Relaxed structures from a DFT study of Ta on Si's site in Si2CN4 (Aea2)

They can include metastable forms and reference structures, such as a clean host or a free molecule. Learned potentials proposed many of the starting structures, and made any amorphous part.

A periodic cell (C24N96Si47Ta, charge -4, atomic moments summing to 1.8 μB), relaxed in r2SCAN with forces of up to 0.13 eV/Å left:
168
Lattice="0 -13.9259 0 0 0 -14.5487 10.9346 -6.963 -7.2743" pbc="T T T"
N 10.478 -20.244 -21.268
N 10.277 -17.205 -21.073
N 10.08 -8.547 -20.755
C 9.837 -7.264 -20.639
C 8.659 -7.027 -19.589
Si 8.824 -9.65 -19.547
Si 7.766 -18.207 -19.437
Si 10.419 -16.819 -19.445
N 8.275 -5.814 -19.298
N 10.834 -15.185 -19.129
N 8.162 -8.141 -19.077
N 8.901 -17.112 -18.651
N 7.554 -10.72 -18.672
N 10.255 -10.237 -18.618
Si 8.739 -16.723 -17.011
Si 7.693 -11.047 -17.023
Si 4.918 -9.767 -16.967
Si 10.408 -9.787 -16.997
Si 6.008 -4.129 -16.998
N 10.813 -8.152 -16.751
N 8.381 -15.085 -16.718
C 8.216 -13.887 -16.746
N 8.053 -12.692 -16.699
N 5.195 -8.122 -16.662
C 5.43 -6.939 -16.707
N 5.623 -5.747 -16.659
N 7.518 -17.675 -16.233
N 10.253 -17.075 -16.227
N 6.183 -10.693 -16.227
N 3.417 -10.213 -16.238
N 8.914 -10.124 -16.204
N 4.803 -3.125 -16.238
Ta 0.504 -11.829 -14.684
Si 7.667 -18.027 -14.566
Si 4.932 -16.714 -14.562
Si 10.398 -16.709 -14.559
Si 6.029 -11.062 -14.557
Si 2.222 -4.181 -14.57
Si 3.232 -9.877 -14.547
Si 8.759 -9.747 -14.545
C 2.709 -7.032 -14.364
N 2.607 -5.826 -14.356
N 10.767 -15.074 -14.303
C 5.467 -13.891 -14.307
N 5.671 -12.702 -14.302
N 2.812 -8.235 -14.319
N 8.389 -8.115 -14.288
C 8.216 -6.922 -14.321
N 8.043 -5.729 -14.294
N 5.279 -15.082 -14.24
N 6.164 -17.662 -13.806
N 8.879 -17.055 -13.821
N 7.54 -10.704 -13.789
N 4.808 -10.097 -13.819
N 10.267 -10.096 -13.772
N 0.724 -3.838 -13.794
N 3.445 -3.226 -13.795
N 2.151 -10.906 -13.747
Si 8.71 -16.7 -12.141
Si 2.231 -11.132 -12.09
Si 7.696 -11.03 -12.102
Si 4.93 -9.735 -12.145
Si 10.412 -9.721 -12.088
Si 0.547 -4.192 -12.11
Si 6.01 -4.095 -12.127
Si 3.264 -2.831 -12.132
C 10.893 -20.818 -11.888
N 2.849 -15.138 -11.905
N 8.275 -15.073 -11.918
C 8.162 -13.872 -11.909
N 5.251 -8.098 -11.884
N 10.804 -8.095 -11.87
C 0.07 -7.032 -11.89
C 5.433 -6.907 -11.911
N 0.261 -5.837 -11.851
N 5.571 -5.711 -11.899
C 2.725 -13.94 -11.832
N 8.038 -12.674 -11.85
N 2.605 -12.75 -11.677
N 7.522 -17.689 -11.391
N 10.245 -16.981 -11.429
N 0.71 -10.783 -11.352
N 6.17 -10.663 -11.39
N 3.443 -10.128 -11.355
N 2.073 -3.809 -11.358
N 4.79 -3.125 -11.377
N 8.91 -10.089 -11.337
C 8.158 -6.962 -9.783
Si 7.692 -18.126 -9.694
Si 4.955 -16.709 -9.696
Si 10.368 -16.673 -9.722
Si 0.533 -11.103 -9.687
Si 5.998 -11.058 -9.725
Si 3.274 -9.76 -9.69
Si 2.219 -4.116 -9.676
N 5.484 -12.668 -9.579
Si 8.702 -9.674 -9.629
N 10.705 -15.022 -9.491
C 0.009 -13.917 -9.454
C 5.4 -13.868 -9.527
C 10.882 -13.833 -9.47
N 5.291 -15.067 -9.434
N 0.161 -12.722 -9.35
N 2.869 -8.135 -9.435
C 2.734 -6.937 -9.435
N 2.591 -5.741 -9.37
N 8.258 -8.129 -9.25
N 8.006 -5.777 -9.317
N 6.157 -17.676 -8.968
N 8.865 -17.057 -8.982
N 7.518 -10.809 -8.974
N 2.054 -10.725 -8.938
N 4.794 -10.086 -8.948
N 10.265 -10.039 -8.902
N 0.709 -3.755 -8.922
N 3.433 -3.137 -8.94
Si 8.81 -16.813 -7.266
Si 7.571 -11.284 -7.31
Si 2.205 -11.063 -7.259
Si 4.951 -9.734 -7.267
Si 6.028 -4.113 -7.29
Si 3.294 -2.784 -7.256
N 7.512 -12.975 -7.219
Si 10.304 -9.911 -7.178
Si 0.554 -4.094 -7.246
C 8.033 -14.063 -7.113
N 8.52 -15.152 -6.968
N 2.895 -15.082 -7.011
C 2.734 -13.887 -7.024
N 2.567 -12.694 -6.986
N 5.274 -8.109 -6.985
C 0.001 -6.917 -7.034
C 5.444 -6.915 -7.03
N 0.168 -5.724 -6.979
N 5.552 -5.717 -7.018
N 7.51 -17.684 -6.537
N 0.686 -10.696 -6.529
N 6.121 -10.737 -6.528
N 8.88 -10.617 -6.504
N 3.417 -10.081 -6.536
N 2.071 -3.746 -6.5
N 4.805 -3.133 -6.524
Si 5 -16.729 -4.839
Si 6.045 -11.056 -4.835
Si 0.518 -11.047 -4.843
Si 3.275 -9.764 -4.848
Si 2.234 -4.084 -4.809
N 5.399 -15.098 -4.579
C 5.501 -13.892 -4.593
N 0.053 -12.654 -4.615
N 5.613 -12.691 -4.556
N 2.842 -8.138 -4.569
C 2.716 -6.935 -4.592
N 2.572 -5.736 -4.563
N 2.088 -10.8 -4.152
N 6.197 -17.751 -4.125
N 4.792 -10.093 -4.104
N 0.709 -3.72 -4.075
N 3.456 -3.11 -4.088
Si 2.15 -11.163 -2.448
Si 0.535 -4.053 -2.387
Si 3.261 -2.679 -2.398
C 2.688 -13.839 -2.308
N 0.114 -5.675 -2.126
N 2.821 -15.058 -1.954
N 2.155 -12.757 -1.812
N 0.633 -10.706 -1.843
N 2.084 -3.774 -1.686

A periodic cell (C24N96Si47Ta, charge -4, atomic moments summing to 1.7 μB), relaxed in r2SCAN with forces of up to 0.13 eV/Å left:
168
Lattice="0 -13.9259 0 0 0 -14.5487 10.9346 -6.963 -7.2743" pbc="T T T"
N 10.196 -20.222 -21.169
N 10.213 -17.135 -21.038
N 9.82 -8.608 -20.799
C 9.556 -7.279 -20.56
Si 8.774 -9.707 -19.58
C 8.492 -7.132 -19.528
Si 7.729 -18.314 -19.402
Si 10.349 -16.782 -19.411
N 10.638 -15.126 -19.072
N 8.042 -5.942 -19.118
N 8.021 -8.287 -19.006
N 7.538 -10.868 -18.682
N 8.854 -17.178 -18.631
N 10.229 -10.273 -18.635
Si 8.712 -16.768 -16.997
Si 7.685 -11.109 -17.026
Si 4.953 -9.764 -16.999
Si 10.378 -9.796 -17.027
Si 6 -4.162 -16.992
N 10.774 -8.164 -16.765
C 10.917 -6.965 -16.784
N 8.344 -15.135 -16.699
C 8.183 -13.937 -16.703
N 5.245 -8.128 -16.713
C 5.44 -6.943 -16.709
N 8.015 -12.744 -16.621
N 5.569 -5.746 -16.601
N 3.451 -10.158 -16.257
N 7.493 -17.708 -16.209
N 10.229 -17.11 -16.213
N 6.18 -10.713 -16.238
N 8.903 -10.169 -16.214
N 4.796 -3.136 -16.234
Si 4.937 -16.701 -14.558
Si 10.379 -16.738 -14.554
Si 6.012 -11.044 -14.565
Si 3.26 -9.783 -14.574
Si 8.745 -9.776 -14.565
Si 2.21 -4.097 -14.555
Si 7.648 -18.057 -14.55
Ta 0.334 -11.858 -14.477
N 2.917 -8.114 -14.393
C 2.783 -6.918 -14.403
N 2.668 -5.713 -14.365
N 5.321 -15.071 -14.293
N 10.737 -15.097 -14.294
C 5.462 -13.871 -14.321
C 10.909 -13.904 -14.315
N 5.61 -12.675 -14.283
N 8.37 -8.144 -14.293
C 8.188 -6.952 -14.315
N 8.006 -5.761 -14.256
N 6.143 -17.672 -13.793
N 8.867 -17.092 -13.803
N 2.168 -10.784 -13.824
N 7.535 -10.734 -13.8
N 10.256 -10.109 -13.778
N 4.836 -10.031 -13.835
N 0.712 -3.777 -13.805
N 3.428 -3.122 -13.796
Si 2.151 -11.108 -12.193
Si 8.708 -16.719 -12.132
Si 7.665 -11.066 -12.122
Si 4.897 -9.746 -12.147
Si 10.394 -9.747 -12.097
Si 0.541 -4.179 -12.131
Si 5.982 -4.108 -12.121
Si 3.254 -2.776 -12.116
C 10.881 -20.838 -11.873
N 8.244 -15.099 -11.929
C 8.137 -13.899 -11.911
C 0.013 -7.004 -11.887
C 5.414 -6.922 -11.884
N 0.348 -5.841 -11.907
N 5.576 -5.727 -11.877
N 2.89 -15.094 -11.822
C 2.725 -13.894 -11.807
N 8.02 -12.7 -11.837
N 5.245 -8.113 -11.826
N 10.751 -8.113 -11.837
N 2.563 -12.708 -11.721
N 7.503 -17.703 -11.383
N 10.231 -17.007 -11.404
N 6.149 -10.68 -11.405
N 3.41 -10.143 -11.38
N 2.065 -3.776 -11.371
N 4.779 -3.132 -11.369
N 0.7 -10.673 -11.344
N 8.886 -10.125 -11.348
Si 7.657 -18.075 -9.701
Si 4.933 -16.728 -9.686
Si 10.375 -16.696 -9.686
Si 0.517 -11.101 -9.713
Si 5.953 -11.095 -9.749
Si 3.24 -9.786 -9.718
Si 2.198 -4.125 -9.697
N 5.434 -12.706 -9.648
Si 8.687 -9.799 -9.649
N 10.555 -14.997 -9.508
C 5.381 -13.904 -9.539
C 10.852 -13.835 -9.453
C 2.715 -6.953 -9.461
C 8.097 -6.997 -9.462
N 7.951 -5.803 -9.501
N 5.311 -15.102 -9.391
N 0.153 -12.733 -9.434
N 2.854 -8.151 -9.444
N 8.2 -8.2 -9.407
N 2.577 -5.754 -9.41
N 6.134 -17.716 -8.961
N 8.854 -17.111 -8.964
N 7.478 -10.849 -8.98
N 4.763 -10.124 -8.962
N 2.03 -10.743 -8.936
N 10.225 -10.067 -8.909
N 0.693 -3.758 -8.936
N 3.416 -3.16 -8.937
N 7.346 -13.059 -7.32
Si 7.544 -11.376 -7.312
Si 2.179 -11.089 -7.265
Si 4.931 -9.793 -7.277
Si 5.992 -4.167 -7.277
Si 0.531 -4.116 -7.269
Si 3.272 -2.814 -7.255
Si 8.745 -16.866 -7.242
C 7.86 -14.145 -7.162
Si 10.212 -9.938 -7.157
C 5.402 -6.969 -7.065
N 5.472 -5.767 -7.088
N 8.318 -15.236 -6.971
N 2.879 -15.113 -6.993
C 2.709 -13.918 -7.023
N 2.531 -12.727 -6.992
N 5.282 -8.166 -7.013
N 0.145 -5.746 -6.997
N 7.488 -17.814 -6.534
N 6.106 -10.784 -6.54
N 8.885 -10.829 -6.491
N 0.67 -10.717 -6.512
N 3.4 -10.121 -6.538
N 2.047 -3.78 -6.506
N 4.785 -3.172 -6.526
Si 3.277 -9.792 -4.854
Si 4.992 -16.771 -4.844
Si 0.516 -11.053 -4.822
Si 6.025 -11.108 -4.845
Si 2.205 -4.125 -4.823
N 5.365 -15.138 -4.586
C 5.436 -13.93 -4.619
N 0.072 -12.677 -4.589
N 5.486 -12.725 -4.589
N 2.839 -8.163 -4.593
C 2.703 -6.964 -4.602
N 2.547 -5.766 -4.559
N 6.166 -17.778 -4.114
N 2.083 -10.801 -4.134
N 4.797 -10.111 -4.124
N 0.689 -3.741 -4.076
N 3.437 -3.158 -4.105
Si 2.143 -11.044 -2.407
Si 0.522 -4.063 -2.38
Si 3.291 -2.754 -2.438
N 2.982 -15.023 -2.244
C 2.662 -13.865 -2.123
N 0.202 -5.695 -2.084
N 2.319 -12.714 -1.946
N 0.671 -10.636 -1.783
N 2.051 -3.677 -1.675

A periodic cell (C24N96Si47Ta, charge +1), relaxed in r2SCAN:
168
Lattice="0 -13.9259 0 0 0 -14.5487 10.9346 -6.963 -7.2743" pbc="T T T"
C 10.829 -7.223 -21.468
N 10.761 -19.935 -21.374
N 10.14 -16.909 -20.998
Si 7.652 -18.09 -19.372
Si 8.753 -9.801 -19.407
Si 10.354 -16.682 -19.3
N 8.39 -8.165 -19.214
C 8.206 -6.974 -19.176
N 8.029 -5.784 -19.091
N 10.727 -15.096 -18.946
N 7.529 -10.754 -18.653
N 10.273 -10.139 -18.663
N 8.852 -17.112 -18.61
Si 7.688 -11.11 -16.976
Si 4.96 -9.777 -16.988
Si 10.42 -9.775 -16.981
Si 5.985 -4.15 -16.96
Si 8.702 -16.749 -16.938
N 8.318 -15.129 -16.663
C 8.186 -13.932 -16.71
N 8.05 -12.734 -16.697
N 5.289 -8.156 -16.681
N 10.777 -8.146 -16.73
C 5.446 -6.96 -16.717
N 5.594 -5.766 -16.685
N 7.498 -17.733 -16.209
N 10.24 -17.094 -16.231
N 6.173 -10.743 -16.233
N 3.441 -10.168 -16.244
N 8.907 -10.139 -16.233
N 4.78 -3.164 -16.214
Si 10.403 -16.731 -14.556
Si 6.027 -11.1 -14.555
Si 3.316 -9.793 -14.57
Si 8.753 -9.776 -14.556
Si 7.661 -18.078 -14.537
Si 4.935 -16.729 -14.539
Ta 0.416 -11.208 -14.543
Si 2.253 -4.206 -14.542
N 5.286 -15.1 -14.272
N 10.777 -15.11 -14.286
C 5.456 -13.907 -14.304
N 5.614 -12.712 -14.275
N 2.791 -8.22 -14.286
N 8.366 -8.157 -14.284
C 2.775 -7.011 -14.33
C 8.2 -6.963 -14.298
N 2.752 -5.808 -14.316
N 8.034 -5.77 -14.248
N 0.007 -1.443 -14.239
N 6.152 -17.695 -13.788
N 8.882 -17.093 -13.817
N 2.13 -10.808 -13.771
N 7.54 -10.751 -13.806
N 4.82 -10.106 -13.811
N 10.265 -10.128 -13.802
N 0.709 -3.989 -13.79
N 3.417 -3.174 -13.792
Si 8.725 -16.73 -12.148
Si 2.235 -11.099 -12.061
Si 7.685 -11.097 -12.128
Si 4.957 -9.751 -12.128
Si 10.421 -9.776 -12.127
Si 0.567 -4.173 -12.083
Si 6.004 -4.123 -12.113
Si 3.281 -2.805 -12.117
N 2.888 -15.104 -11.869
C 8.205 -13.916 -11.878
N 5.327 -8.131 -11.861
C 5.476 -6.935 -11.876
N 8.36 -15.112 -11.841
C 2.745 -13.911 -11.847
N 2.594 -12.714 -11.773
N 8.052 -12.722 -11.847
N 10.8 -8.154 -11.845
N 5.624 -5.741 -11.829
C 0.001 -6.947 -11.712
N 0.212 -5.767 -11.675
N 7.528 -17.702 -11.369
N 10.253 -17.086 -11.421
N 0.673 -10.74 -11.398
N 6.165 -10.733 -11.388
N 3.435 -10.094 -11.373
N 8.904 -10.129 -11.375
N 2.075 -3.771 -11.363
N 4.798 -3.144 -11.368
Si 10.385 -16.736 -9.762
Si 7.673 -18.106 -9.704
Si 4.957 -16.722 -9.69
Si 0.524 -11.1 -9.7
Si 6.004 -11.093 -9.714
Si 8.764 -9.806 -9.692
Si 3.278 -9.747 -9.692
Si 2.229 -4.123 -9.685
C 0.001 -13.916 -9.478
C 5.485 -13.908 -9.46
N 8.013 -5.812 -9.47
N 10.763 -15.154 -9.38
N 5.327 -15.101 -9.423
N 0.157 -12.721 -9.446
N 5.645 -12.714 -9.435
N 8.487 -8.172 -9.359
N 2.907 -8.131 -9.406
C 8.243 -6.995 -9.448
C 2.759 -6.935 -9.437
N 2.612 -5.741 -9.405
N 2.047 -10.727 -8.975
N 7.514 -10.735 -8.957
N 4.793 -10.125 -8.961
N 0.707 -3.768 -8.952
N 6.179 -17.697 -8.94
N 8.943 -17.201 -8.916
N 10.258 -10.252 -8.946
N 3.444 -3.152 -8.943
Si 8.627 -16.705 -7.285
Si 2.209 -11.094 -7.297
Si 7.654 -11.108 -7.287
Si 10.431 -9.998 -7.268
Si 4.948 -9.773 -7.287
Si 0.545 -4.135 -7.279
Si 5.986 -4.148 -7.267
Si 3.276 -2.796 -7.269
N 8.092 -15.128 -7.191
C 8.072 -13.925 -7.129
N 2.898 -15.103 -6.994
C 2.744 -13.908 -7.043
N 2.589 -12.713 -7.029
N 8.037 -12.73 -7.022
N 5.338 -8.158 -7.003
C 0.004 -6.952 -7.044
C 5.467 -6.962 -7.041
N 0.166 -5.758 -7.015
N 5.599 -5.764 -7.016
N 3.428 -10.12 -6.555
N 7.506 -17.743 -6.506
N 0.691 -10.744 -6.548
N 6.157 -10.747 -6.529
N 8.907 -10.205 -6.524
N 2.062 -3.777 -6.532
N 4.788 -3.161 -6.517
Si 0.544 -11.111 -4.878
Si 6.011 -11.108 -4.853
Si 3.288 -9.767 -4.883
Si 2.219 -4.144 -4.862
Si 4.939 -16.738 -4.839
N 5.325 -15.119 -4.561
C 0.012 -13.921 -4.606
C 5.474 -13.923 -4.601
N 0.158 -12.724 -4.571
N 5.617 -12.726 -4.577
N 2.879 -8.16 -4.581
C 2.739 -6.963 -4.62
N 2.593 -5.767 -4.593
N 2.09 -10.78 -4.161
N 6.14 -17.723 -4.088
N 4.798 -10.124 -4.117
N 0.703 -3.79 -4.108
N 3.423 -3.175 -4.096
Si 2.269 -11.139 -2.501
Si 0.568 -4.186 -2.447
Si 3.266 -2.836 -2.42
N 2.854 -15.138 -2.165
C 2.708 -13.947 -2.168
C 0.028 -7.003 -2.193
N 0.232 -5.822 -2.21
N 2.54 -12.749 -2.09
N 0.707 -10.773 -1.831
N 2.063 -3.819 -1.665

A periodic cell (C24N96Si47Ta, charge -1), relaxed in r2SCAN with forces of up to 0.10 eV/Å left:
168
Lattice="0 -13.9259 0 0 0 -14.5487 10.9346 -6.963 -7.2743" pbc="T T T"
N 10.513 -8.241 -21.286
N 10.638 -19.905 -21.232
N 10.205 -16.92 -21.019
C 10.065 -7.129 -20.834
C 8.849 -7.013 -19.786
Si 7.795 -18.243 -19.456
Si 8.731 -9.741 -19.455
N 8.437 -5.809 -19.481
Si 10.369 -16.694 -19.332
N 8.358 -8.131 -19.305
N 10.747 -15.096 -18.957
N 7.513 -10.737 -18.655
N 8.869 -17.12 -18.625
N 10.243 -10.169 -18.646
Si 8.708 -16.758 -16.972
Si 7.681 -11.11 -16.998
Si 4.935 -9.818 -16.975
Si 10.395 -9.773 -16.994
Si 6.036 -4.213 -17.007
C 10.919 -20.877 -16.745
N 8.309 -15.14 -16.662
C 8.185 -13.941 -16.727
N 8.057 -12.741 -16.724
N 5.263 -8.198 -16.663
N 10.765 -8.146 -16.704
C 5.468 -7.011 -16.713
N 5.645 -5.821 -16.671
N 7.523 -17.756 -16.22
N 10.244 -17.088 -16.237
N 6.162 -10.778 -16.23
N 3.411 -10.199 -16.235
N 8.896 -10.153 -16.221
N 4.816 -3.224 -16.248
Si 4.953 -16.771 -14.576
Si 10.402 -16.729 -14.569
Si 6.02 -11.12 -14.553
Si 3.277 -9.836 -14.555
Si 8.749 -9.788 -14.553
Si 7.678 -18.084 -14.549
Ta 0.404 -11.363 -14.513
Si 2.212 -4.187 -14.549
N 5.291 -15.129 -14.328
N 10.779 -15.106 -14.286
C 5.463 -13.936 -14.325
N 5.627 -12.741 -14.26
N 2.793 -8.239 -14.269
N 8.366 -8.166 -14.272
C 2.693 -7.033 -14.314
C 8.213 -6.97 -14.293
N 2.582 -5.832 -14.301
N 8.06 -5.775 -14.24
N 6.172 -17.706 -13.796
N 8.886 -17.088 -13.824
N 2.162 -10.9 -13.755
N 7.535 -10.76 -13.803
N 4.813 -10.12 -13.822
N 10.262 -10.14 -13.791
N 0.715 -3.807 -13.797
N 3.448 -3.225 -13.813
Si 8.732 -16.722 -12.154
Si 2.238 -11.128 -12.057
Si 7.681 -11.084 -12.12
Si 10.424 -9.781 -12.116
Si 4.944 -9.746 -12.148
Si 0.544 -4.131 -12.115
Si 6.01 -4.114 -12.12
Si 3.279 -2.815 -12.148
C 10.927 -20.881 -11.901
N 2.9 -15.11 -11.937
N 8.342 -15.103 -11.869
C 8.184 -13.907 -11.883
N 10.792 -8.152 -11.859
N 5.294 -8.115 -11.896
C 5.456 -6.922 -11.896
C 2.743 -13.921 -11.838
N 8.022 -12.715 -11.832
C 0.015 -6.949 -11.795
N 0.231 -5.767 -11.836
N 5.61 -5.729 -11.834
N 2.598 -12.733 -11.674
N 7.532 -17.694 -11.381
N 10.256 -17.065 -11.434
N 0.693 -10.731 -11.389
N 6.166 -10.692 -11.393
N 3.44 -10.106 -11.374
N 8.911 -10.138 -11.363
N 2.068 -3.762 -11.371
N 4.797 -3.132 -11.382
Si 10.425 -16.753 -9.757
Si 7.685 -18.064 -9.705
Si 4.947 -16.701 -9.704
Si 0.522 -11.1 -9.71
Si 5.987 -11.059 -9.723
Si 8.753 -9.781 -9.678
Si 3.264 -9.742 -9.702
Si 2.216 -4.105 -9.695
C 5.429 -13.875 -9.502
N 5.552 -12.678 -9.524
C 8.197 -6.962 -9.464
C 2.735 -6.925 -9.459
N 8.007 -5.772 -9.456
N 10.859 -15.151 -9.443
N 5.297 -15.072 -9.43
N 0.156 -12.72 -9.433
N 8.375 -8.153 -9.429
N 2.869 -8.123 -9.444
N 2.598 -5.729 -9.414
N 6.177 -17.658 -8.967
N 2.046 -10.727 -8.971
N 7.499 -10.735 -8.968
N 4.782 -10.086 -8.96
N 8.947 -17.146 -8.945
N 10.265 -10.134 -8.922
N 0.7 -3.755 -8.95
N 3.438 -3.142 -8.944
Si 8.705 -16.705 -7.281
Si 2.202 -11.089 -7.297
Si 7.591 -11.137 -7.294
Si 4.92 -9.729 -7.28
Si 0.55 -4.127 -7.28
Si 6.022 -4.105 -7.288
Si 3.287 -2.798 -7.261
C 8 -13.942 -7.154
Si 10.358 -9.816 -7.204
N 8.338 -15.091 -7.148
N 7.627 -12.804 -7.123
C 5.449 -6.915 -7.058
N 5.638 -5.728 -7.055
N 2.898 -15.101 -6.988
C 2.744 -13.907 -7.041
N 2.587 -12.712 -7.032
N 5.235 -8.1 -7.021
C 0.012 -6.95 -7.049
N 0.182 -5.757 -7.024
N 0.682 -10.746 -6.557
N 3.403 -10.105 -6.551
N 7.511 -17.668 -6.543
N 6.116 -10.688 -6.521
N 8.887 -10.398 -6.516
N 2.064 -3.773 -6.524
N 4.801 -3.155 -6.526
Si 0.53 -11.105 -4.885
Si 6.008 -11.107 -4.854
Si 3.274 -9.786 -4.871
Si 2.225 -4.146 -4.851
Si 5.02 -16.794 -4.839
C 5.516 -13.957 -4.613
N 5.624 -12.753 -4.62
N 0.124 -12.72 -4.612
N 2.874 -8.173 -4.562
C 2.727 -6.977 -4.614
N 2.568 -5.783 -4.604
N 5.406 -15.161 -4.545
N 2.074 -10.796 -4.167
N 6.215 -17.837 -4.14
N 4.77 -10.163 -4.101
N 0.713 -3.778 -4.089
N 3.473 -3.213 -4.11
Si 2.233 -11.17 -2.5
Si 0.536 -4.144 -2.409
Si 3.298 -2.876 -2.435
N 2.909 -15.174 -2.176
C 2.753 -13.983 -2.203
N 2.598 -12.784 -2.164
C 0.03 -6.983 -2.2
N 0.14 -5.783 -2.175
N 0.668 -10.878 -1.865
N 2.073 -3.837 -1.683

A periodic cell (C24N96Si47Ta, charge -3), relaxed in r2SCAN with forces of up to 0.24 eV/Å left:
168
Lattice="0 -13.9259 0 0 0 -14.5487 10.9346 -6.963 -7.2743" pbc="T T T"
N 10.779 -8.258 -21.528
N 10.047 -16.831 -20.938
Si 8.691 -9.84 -19.412
Si 7.634 -18.102 -19.336
Si 10.287 -16.637 -19.294
N 8.296 -8.206 -19.178
C 8.169 -7.005 -19.15
N 8.042 -5.807 -19.061
C 10.895 -13.864 -19.002
N 10.604 -15.027 -18.85
N 7.527 -10.851 -18.658
N 10.237 -10.13 -18.662
N 6.124 -17.768 -18.6
N 8.822 -17.125 -18.539
Si 7.679 -11.156 -16.983
Si 4.981 -9.804 -17.037
Si 10.388 -9.765 -16.988
Si 8.684 -16.774 -16.877
Si 5.97 -4.173 -16.923
N 5.446 -8.197 -16.757
N 10.738 -8.128 -16.718
C 5.527 -6.997 -16.724
N 8.309 -15.159 -16.552
C 8.196 -13.96 -16.638
N 8.11 -12.757 -16.632
N 5.625 -5.799 -16.617
N 3.457 -10.084 -16.289
N 10.232 -17.128 -16.176
N 6.18 -10.768 -16.235
N 8.89 -10.15 -16.231
N 4.768 -3.215 -16.176
N 7.492 -17.76 -16.143
Ta 0.35 -11.114 -14.669
Si 5.995 -11.098 -14.57
Si 8.732 -9.8 -14.554
Si 3.325 -9.67 -14.64
Si 2.244 -4.022 -14.566
Si 7.647 -18.087 -14.47
Si 10.406 -16.781 -14.496
Si 4.946 -16.709 -14.54
N 3.125 -8.001 -14.397
C 2.91 -6.816 -14.393
N 5.423 -15.107 -14.277
C 5.496 -13.905 -14.304
C 10.915 -13.946 -14.326
N 8.367 -8.172 -14.283
C 8.177 -6.982 -14.256
N 2.73 -5.624 -14.322
N 10.758 -15.139 -14.244
N 5.6 -12.706 -14.24
N 7.985 -5.795 -14.167
N 7.519 -10.768 -13.808
N 2.069 -10.494 -13.824
N 10.239 -10.162 -13.79
N 4.812 -10.092 -13.824
N 0.708 -3.81 -13.794
N 3.421 -3.037 -13.763
N 6.133 -17.698 -13.746
N 8.897 -17.144 -13.73
Si 2.163 -10.975 -12.194
Si 7.664 -11.158 -12.14
Si 4.949 -9.772 -12.142
Si 10.402 -9.829 -12.099
Si 0.557 -4.104 -12.117
Si 5.978 -4.125 -12.081
Si 3.284 -2.705 -12.088
Si 8.797 -16.812 -12.027
N 2.467 -12.645 -12.03
C 8.218 -13.986 -11.858
C 2.726 -13.817 -11.926
N 7.998 -12.798 -11.896
C 5.454 -6.95 -11.863
N 8.434 -15.167 -11.767
N 2.982 -14.991 -11.766
N 5.373 -8.156 -11.831
N 10.745 -8.209 -11.805
N 0.264 -5.735 -11.799
N 5.534 -5.747 -11.833
N 6.151 -10.772 -11.398
N 0.667 -10.623 -11.375
N 8.877 -10.206 -11.37
N 3.43 -10.106 -11.377
N 2.051 -3.675 -11.353
N 7.505 -17.745 -11.334
N 10.291 -17.209 -11.298
N 4.779 -3.141 -11.326
Si 7.648 -18.162 -9.667
Si 0.535 -11.062 -9.712
Si 5.991 -11.133 -9.722
Si 8.745 -9.879 -9.686
Si 3.287 -9.762 -9.697
Si 2.202 -4.097 -9.692
Si 4.942 -16.763 -9.639
Si 10.588 -16.948 -9.537
C 0.003 -13.902 -9.513
N 5.587 -12.755 -9.491
N 0.207 -12.715 -9.531
C 8.16 -7.073 -9.471
C 2.758 -6.93 -9.486
N 7.848 -5.913 -9.529
N 2.568 -5.739 -9.493
N 5.314 -15.143 -9.353
C 5.453 -13.952 -9.448
N 8.447 -8.242 -9.374
N 2.951 -8.12 -9.428
N 2.047 -10.707 -8.958
N 4.801 -10.15 -8.967
N 6.136 -17.763 -8.899
N 8.917 -17.292 -8.906
N 7.493 -10.808 -8.949
N 10.233 -10.298 -8.939
N 0.683 -3.755 -8.95
N 3.414 -3.166 -8.909
N 7.965 -15.181 -7.36
Si 8.608 -16.745 -7.286
Si 7.654 -11.195 -7.264
Si 2.227 -11.09 -7.28
Si 10.388 -9.862 -7.28
Si 5.004 -9.844 -7.273
Si 0.521 -4.152 -7.279
N 10.265 -19.826 -7.208
C 8.044 -13.989 -7.203
Si 5.951 -4.178 -7.208
Si 3.256 -2.819 -7.223
C 2.74 -13.923 -7.053
N 2.635 -12.722 -7.094
N 5.495 -8.229 -7.054
C 10.497 -7.081 -7.126
N 0.134 -5.787 -7.087
N 2.825 -15.125 -6.984
N 8.137 -12.796 -7.043
C 5.516 -7.021 -7.038
N 5.544 -5.815 -6.973
N 3.456 -10.103 -6.588
N 7.467 -17.762 -6.467
N 6.136 -10.901 -6.518
N 0.711 -10.77 -6.516
N 8.871 -10.217 -6.531
N 2.024 -3.805 -6.522
N 4.757 -3.181 -6.484
Si 3.341 -9.81 -4.896
Si 4.925 -16.702 -4.779
Si 5.958 -11.336 -4.799
Si 0.605 -11.144 -4.813
Si 2.19 -4.196 -4.844
N 0.25 -12.806 -4.693
C 2.709 -7.021 -4.662
N 2.478 -5.842 -4.666
N 2.925 -8.202 -4.608
C 0.04 -0.061 -4.626
N 5.295 -15.14 -4.492
N 5.568 -12.856 -4.409
N 2.172 -10.828 -4.225
N 4.864 -10.106 -4.17
N 0.665 -3.862 -4.095
N 3.412 -3.303 -4.099
C 4.97 -13.965 -4.025
C 3.784 -13.879 -2.917
N 3.469 -12.666 -2.558
Si 2.523 -11.354 -2.582
Si 3.314 -2.674 -2.487
N 3.213 -14.962 -2.43
Si 0.594 -4.218 -2.403
N 0.049 -8.287 -2.211
C 0.214 -7.091 -2.185
N 0.393 -5.883 -2.11
N 0.915 -11.196 -2.002
N 2.048 -3.623 -1.673
